{"compound": "Mg2LaSc3Zr2O2", "space_group": "Fmmm, orthorhombic", "method": "MACE-MPA-0 (machine-learned potential)", "heat of formation [eV atom⁻¹]": -1.17}
{"compound": "GdCuOSe", "space_group": "P4/nmm", "system": "+2.25% uniaxial strain along [100], other dimensions held", "method": "DFT-r2SCAN", "lowest zone-centre optic mode frequency (negative when imaginary) [1/cm]": 47.16}
{"compound": "In2SnPb", "space_group": "I-4m2, tetragonal", "system": "-1% uniaxial deformation along [010]", "method": "DFT (LDA)", "remark": "without LO-TO splitting", "top zone-centre optical mode [1/cm]": 104}
{"compound": "NbAg4", "space_group": "I4/m, tetragonal", "method": "DFT-PBEsol", "heat of formation [eV atom⁻¹]": 0.27}
{"compound": "TaZr3C4", "space_group": "Pm-3m", "method": "r²SCAN+SOC", "electronic density of states near the Fermi level (within about 0.2 eV) [states/eV per atom]": 0.194}
{"compound": "MgCaTe2", "space_group": "P4/mmm", "method": "vdW-DF3-opt1", "remark": "without LO-TO splitting", "top zone-centre optical mode [1/cm]": 203}
{"compound": "CuAu5As2", "space_group": "I4/mmm, tetragonal", "method": "DFT-r2SCAN", "mass density [g/cm^3]": 8.823, "mean nearest-neighbor separation [angstrom]": 2.381, "unit-cell edge length a [angstrom]": 6.915, "c-axis length [angstrom]": 9.433, "average bond length from Cu to its 2 closest atoms [angstrom]": 2.273, "average bond length from Au to its 2 closest atoms [angstrom]": 2.446}
{"compound": "Al4CO4", "space_group": "Cmc2_1, orthorhombic", "method": "DFT (LDA)", "calculated smallest valence-to-conduction band gap at the same k-point [eV]": 3.985}
{"compound": "Ti6Zn2AlIn3", "space_group": "I4mm, tetragonal", "method": "r²SCAN+D3(BJ)+SOC", "heat of formation [eV atom⁻¹]": -0.28}
{"compound": "RbLiTeBr6", "space_group": "P312, trigonal", "method": "PBEsol+D3", "remark": "doubtful: it relaxed to a cell whose proportions differ from the given one's by over 8%", "bulk modulus K [GPa]": 17}
{"compound": "L21 Ni2CuSb", "method": "DFT-r2SCAN", "unit-cell edge length a [angstrom]": 5.924, "mass density [g/cm^3]": 9.671, "mean nearest-neighbor separation [angstrom]": 2.565}
{"compound": "Na3Ca3AsSb2", "space_group": "P-62m", "method": "r²SCAN+SOC", "V/N [A^3/atom]": 27.4}
{"compound": "Sc2CF2", "space_group": "R-3m, rhombohedral", "system": "+2.25% (0001) biaxial strain, out-of-plane dimension fixed", "method": "HSE06+D3", "remark": "without LO-TO splitting", "top zone-centre optical mode [1/cm]": 667}
{"compound": "LiRhS2", "space_group": "P-3m1, trigonal", "method": "PET-OMAD-S (machine-learned potential)", "isotropic shear modulus μ (Hill approximation) [GPa]": 33.97, "E_Hill [GPa]": 88.18, "C11 [GPa]": 164.0, "C12 [GPa]": 59.27, "C13 [GPa]": 41.34, "C33 [GPa]": 84.55}
{"compound": "Rb2NaP", "space_group": "P6_3/mmc, hexagonal", "system": "under biaxial strain of +0.75% in the (0001) plane", "method": "DFT (LDA)", "strain-induced change in total energy [meV/atom]": 0.447, "mean in-plane stress σ∥ (positive = tensile) [GPa]": 0.306}
{"compound": "YLu3C2F4", "space_group": "Cm, monoclinic", "method": "DFT-HSE06", "calculated energy gap [eV]": 1.86}
{"compound": "Ge3S2BrCl", "space_group": "Cm, monoclinic", "method": "DFT (LDA)", "V/N [A^3/atom]": 22.6}
{"compound": "β-SrAl2O4", "space_group": "P6_322, hexagonal", "method": "DFT-r2SCAN", "V/N [A^3/atom]": 14.0, "experiment": "SrAl2O4 (P21): volume 13.71 Å³/atom (diffraction)"}
{"compound": "As3AlN3P", "space_group": "P3m1, trigonal", "method": "DFT-HSE06", "V/N [A^3/atom]": 18.7}
{"compound": "TaNbS2", "space_group": "P-31m, trigonal", "method": "DFT-HSE06", "heat of formation [eV atom⁻¹]": -0.95}
{"compound": "GaPO4", "space_group": "I-4", "method": "PET-OMAD-S (machine-learned potential)", "V/N [A^3/atom]": 15.1, "experiment": "GaPO4 (P3121): volume 12.60 Å³/atom (173 K, diffraction)"}
{"compound": "Sr2AlNbO6", "space_group": "Fm-3m, cubic", "method": "DFT (LDA)", "V/N [A^3/atom]": 11.3}
{"compound": "Li2AlInSe4", "space_group": "I-4, tetragonal", "method": "DFT-PBEsol", "heat of formation [eV atom⁻¹]": -0.95}
{"compound": "Cs2ThSnS4", "space_group": "P2/m, monoclinic", "method": "PET-MAD-S 1.6 (machine-learned potential)", "bulk modulus K [GPa]": 36}
{"compound": "Zn2STe", "space_group": "R3m", "system": "+1% biaxial strain in the (10-10) plane", "method": "Stillinger-Weber (force field)", "strain-induced change in total energy [meV/atom]": 2.132, "mean in-plane stress σ∥ (positive = tensile) [GPa]": 1.399}
{"compound": "BeMgZn2S4", "space_group": "P-42m, tetragonal", "method": "HSE06+BSE", "n_BSE(589 nm)": 2.458}
{"compound": "Ta4Nb4MnFe", "space_group": "Cmmm, orthorhombic", "method": "DFT-HSE06", "V/N [A^3/atom]": 16.3}
{"compound": "RbAgSi2", "space_group": "P4/mmm, tetragonal", "method": "r²SCAN+D3(BJ)", "hole eff. mass (directional harmonic avg.) [mₑ]": 0.604}
{"compound": "Ta2Nb", "space_group": "I4/mmm, tetragonal", "method": "DFT (LDA)", "bulk modulus K [GPa]": 210}
{"compound": "CdHgS2", "space_group": "R3m, rhombohedral", "system": "at a pressure of 6 GPa", "method": "HISS", "V/N [A^3/atom]": 23.4}
{"compound": "CrN", "space_group": "P-6m2, hexagonal", "system": "keeping the MoN lattice", "method": "DFT-HSE06", "calculated energy gap [eV]": 0.00}
{"compound": "W2VSe4Te2", "space_group": "P3m1, trigonal", "method": "rVV10", "heat of formation [eV atom⁻¹]": -0.34}